crystal  space group  case  functional  remark  result  experiment
Ca2OF2  P-3m1  -  DFT-r2SCAN  -  Voigt–Reuss–Hill shear modulus 44.75 GPa; VRH Young's modulus 115.9 GPa; elastic stiffness coefficient c11 160.6 GPa; elastic stiffness coefficient c12 80.91 GPa; elastic stiffness coefficient c13 65.80 GPa  -
Ir7RhNi2  P3m1  +1.5% uniaxial strain along [0001]  r2SCAN+SOC  doubtful: the average over energy may be far from the value at the Fermi level itself, and can even change the other way  electronic density of states near the Fermi level (within about 0.2 eV) 1.324 states/eV per atom  -
bismuth orthoniobate  Cmc2_1  -2% uniaxial strain along [010]  DFT-r2SCAN  -  hole effective mass mh* harmonically averaged over directions 1.485 m₀; strain energy 2.388 meV/atom; uniaxial tensile stress (negative in compression) -2.462 GPa  -
MgSc2Fe  P4/mmm  -  DFT (LDA)  -  computed energy band gap 0.0 eV  -
TiMo3Se5Te3  Cm  +1.5% biaxial strain in the (100) plane  DFT (LDA)  -  electronic density of states near the Fermi level (within about 0.4 eV) 0.414 states/eV per atom  -
InSe  I4/mmm  +0.5% biaxial strain in the (001) plane  DFT-r2SCAN  -  average volume per atom 25 Å³ per atom  -
dimanganese phosphide  I4/mcm  -  DFT (LDA)  -  electronic density of states near the Fermi level (within about 0.2 eV) 1.185 states/eV per atom  -
InScN2  P-3m1  on the lattice of GaScN2  r2SCAN+rVV10  -  elastic stiffness coefficient c13 177.5 GPa; elastic stiffness coefficient c33 558.1 GPa; elastic stiffness coefficient c44 118.7 GPa; VRH Poisson's ratio 0.427  -
Sc2In2BN5  R3m  -  PET-OMAD-S (machine-learned potential)  -  average volume per atom 11 Å³ per atom  -
CaZrPI  R3m  -  MACE-MPA-0 (machine-learned potential)  -  formation energy from the elements -1.1 eV per atom  -
BaPdO3  P63mc  on the lattice of CaPdO3  DFT-r2SCAN  -  conduction-band effective mass 1.04 m₀  -
C26H28N4O2  P21/c  at 1 GPa  HSE06+D3(BJ)  -  average volume per atom 8 Å³ per atom  C26H28N4O2 (P21/c) at ambient pressure: volume = 9.32 Å³/atom (243 K, diffraction)
YAgSSe  P21  at 4 GPa  DFT-HSE06  -  computed energy band gap 1.9 eV  -
BiSnPS6  R3  +3% biaxial strain in the (0001) plane, other dimensions held  rev-vdW-DF2  -  computed energy band gap 0.4 eV  -
Co5Ni2  C2/m  -  EAM (force field)  -  Voigt–Reuss–Hill shear modulus 67.86 GPa; VRH Young's modulus 180.6 GPa; VRH Poisson's ratio 0.331; longitudinal wave speed cL in a polycrystal 5.517 km s⁻¹; transverse sound velocity vt of the polycrystalline aggregate 2.774 km s⁻¹; elastic-constant Debye temperature TD 415.4 K  -
GeSc2S4  C2/m  -  DFT-PBEsol  doubtful  conduction-band effective mass 0.76 m₀  -
Al3P2As  C2/c  -  BEEF-vdW  -  formation energy from the elements -0.3 eV per atom  -
C14H8Te2  P2_1/c  -  DFT (LDA)  -  conduction-band effective mass 1.80 m₀  -
PtIn4  Im-3m  -  MS-B86bl  -  formation energy from the elements -0.1 eV per atom  -
GaAlPAs  Pmm2  +0.75% biaxial strain in the (100) plane  DFT-PBEsol  -  static dielectric constant ε0 13  -
CdHgSSe  Pmm2  -  Stillinger-Weber (force field)  -  average volume per atom 26 Å³ per atom  -
Cu2HgSnTe4  Aem2  -  DFT-PBEsol  -  average volume per atom 30 Å³ per atom  -
RuNb2Cr2N5  Imm2  -  TASK  -  electronic density of states near the Fermi level (within about 0.2 eV) 0.305 states/eV per atom; spin polarisation near the Fermi level 8.14 %; max. atomic spin moment ms 3.074 Bohr magnetons  -
Ba5In  P4/mmm  -  DFT-r2SCAN  -  formation energy from the elements -0.2 eV per atom  -
HfWSe2Te2  P3m1  at 1.5 GPa  r2SCAN+rVV10  -  lattice parameter a 3.636 angstrom; unit-cell edge length c 12.81 angstrom; theoretical density 8.782 g/cm3; average nearest-neighbor distance 2.661 angstrom; mean W-site bond distance (CN = 6) 2.660 angstrom  -
HfZrNi2Si4  P4mm  at 6 GPa  DFT-HSE06  -  computed energy band gap 0.0 eV  -
Ba4Zn2N2AsP  Pm  -  MACE-MPA-0+D3(BJ) (machine-learned potential)  -  formation energy from the elements -0.8 eV per atom  -
Pb3SnSe4  I4/mmm  -  DFT-PBEsol  -  formation energy from the elements -0.5 eV per atom  -
HfNb6C2N5  Imm2  -  DFT (LDA)  -  electronic density of states near the Fermi level (within about 0.4 eV) 0.417 states/eV per atom  -
VCr2InB4  Pmmm  -  optB86b-vdW  -  electronic density of states near the Fermi level (within about 0.2 eV) 0.529 states/eV per atom  -
HfTiFe3Sb2  R3m  on the lattice of HfTiFe3As2  DFT-HSE06  -  average nearest-neighbor distance 2.448 angstrom; average distance from the Sb site to its first coordination shell 2.588 angstrom  -
In2Ge2S7  Fd-3m  -  DFT-PBEsol  -  formation energy from the elements -0.2 eV per atom  -